DFT results

With DFT-r2SCAN, we obtain for the (001) Ti$_4$NbN$_5$ surface (I4/m) a surface energy of 1.4 J/m2.
Calculations on Fe$_6$O$_7$ (P2$_1$/c) with r2SCAN+U yield a volume of 10 Å³/atom.
Calculations on NiP3 (Im-3) with DFT-r2SCAN yield a formation energy of -0.3 eV/atom. In the lab, NiP3 (Im-3) shows a formation enthalpy of -48 kcal/mol, or -0.52 eV/atom (298 K).
Calculations on MgGe$_4$S$_2$ (P$\bar{3}$m1) with HSE06, with r2SCAN's spin-orbit correction yield a computed band gap in the photodiode of 1.08 eV.
Calculations on the (10$\bar{1}$4) YAlSi surface (P6$_3$/mmc) with DFT-r2SCAN yield a work function of 4.2 eV.
With DFT-r2SCAN, we obtain for Y$_2$Si$_7$O$_2$ (R$\bar{3}$m) a volume of 19 Å³/atom.
With DFT-r2SCAN, we obtain for Be$_2$GeS$_4$ (I$\bar{4}$) an electronic permittivity by r2SCAN of 5.62.
With DFT-HSE06, we obtain for As2S3 (Pnma) a computed least direct gap of 1.92 eV. Measurements on As2S3 (phase not stated) find a smallest direct gap of 2.8 eV (single crystal, absorption).
Calculations on the (100) spinel CoRh$_2$S$_4$ surface with r2SCAN+rVV10 (remark: may be polar) yield a surface energy of 1.2 J/m2.
Calculations on Ag$_3$Mg$_2$O$_3$ (R$\bar{3}$m) with DFT-r2SCAN yield a mean ε2 of the transitions between bands from 800 to 2500 nm of 10.7, a mean absorption of a small sphere in water from 700 to 1350 nm of 7.3 μm² per μm³ and a mean absorption of a small sphere in water from 400 to 700 nm of 32.5 μm² per μm³.
Calculations on LiGaGe$_2$P$_4$ (I$\bar{4}$2m) with r2SCAN+rVV10 yield a net magnetic moment of 0.0 μB/atom.
Calculations on NH$_4$Na$_2$Tl$_3$Be$_2$InAlF$_{14}$ (P1) with DFT-HSE06 yield a computed least direct gap of 4.93 eV.
Calculations on pilsenite (Bi4Te3) (R-3m) with r2SCAN, intrinsic part, bands filled at 300 K yield a spin Hall conductivity in r2SCAN of 552 ħ/e S/cm and a spin Hall conductivity in r2SCAN with the spin along its own flow of 293 ħ/e S/cm.
With r2SCANh, of the electrons alone, at long wavelengths, we obtain for SnGeSe2 (P213) a refractive index of 3.321 and a birefringence of 0.000.
Calculations on NiAlSi (F$\bar{4}$3m) with r2SCAN, from the optical spectrum yield a plasma energy of the free electrons of 7.36 eV.
Calculations on Cs3K3Pd2PtC6 (Cm) (temperature: 300) with DFT-r2SCAN yield a lattice thermal conductivity in its best direction at 300 K by the Boltzmann equation in r2SCAN of 4.86 W/(m K), a mean lattice thermal conductivity with one isotope of each element at 300 K by the Boltzmann equation in r2SCAN of 2.12 W/(m K), a share of the heat-carrying phonons' scattering that is by four-phonon collisions at 300 K by the Boltzmann equation in r2SCAN of 20.8 %, a free path beyond which half of the heat is carried at 300 K by the Boltzmann equation in r2SCAN of 7.7 nm, a lattice thermal conductivity along a at 300 K by the Boltzmann equation in r2SCAN of 1.73 W/(m K) and a lattice thermal conductivity along b at 300 K by the Boltzmann equation in r2SCAN of 0.71 W/(m K).
With r2SCAN+U, we obtain for Cu$_2$Pt$_2$O$_3$ (I4$_1$/amd) a shear modulus of 27 GPa and a Young's modulus of 78 GPa.
Calculations on the (201) Gd$_2$Fe$_3$Ni$_7$ surface (Cmmm) with DFT-r2SCAN yield a surface energy of 2.0 J/m2.
Calculations on PtZr$_2$Se$_6$ (P$\bar{3}$1m) with r2SCAN+rVV10 yield a shear modulus of 12 GPa and a Young's modulus of 33 GPa.
Calculations on CdAl$_2$S$_4$ (Imma) with DFT-HSE06 yield a computed least direct gap of 3.59 eV. Experiment gives CdAl2S4 (I-4) a band gap of 3.94 eV (single crystal, 85 K, transmittance and reflectance).
Calculations on the (101) CdBe$_2$Te$_3$ surface (P4$_2$/mnm) with r2SCAN+rVV10 yield a surface energy of 0.4 J/m2.
With r2SCAN0, we obtain for Lu2ZrO5 (Cmcm) a computed least direct gap of 6.94 eV, a density of 7.29 g/cm³ and an energy above competing phases of 40 meV/atom.
With DFT-r2SCAN, we obtain for DyZnGa (Pnma) a volume of 20 Å³/atom.
With DFT-r2SCAN, we obtain for Hf$_4$Ta$_3$Mo$_4$Os (C2/m) a bulk modulus of 202 GPa.